First-principles data

TiOCl (titanium(III) oxychloride) in Pmmn, #59 by rev-vdW-DF2 => volume 16.2 Å³/atom; vs lab value: volume = 17.14 Å³/atom (diffraction)
Na3VB6O13 in P212121, #19, with r2SCAN cell and atomic positions by HISS => calculated band gap 5.94 eV
TbB4 (terbium tetraboride) in P4/mbm, #127 by LAK => lattice constant a 7.130 Å, lattice constant c 4.043 Å; vs lab value: a = 7.122, c = 4.032 Å (UB4 type)
CsNbB2O6 in Pmn21, #31 by r2SCAN+rVV10 => cohesive energy 6.47 eV per atom